{"compound": "γ-Si3N4", "space_group": "Fd-3m", "system": "+2% biaxial strain in the (111) plane", "method": "HSE06", "volume per atom [Å³/atom]": 8.5, "measured": "unstrained Si3N4 (P63/m): volume 10.39 Å³/atom (200 K, diffraction)"}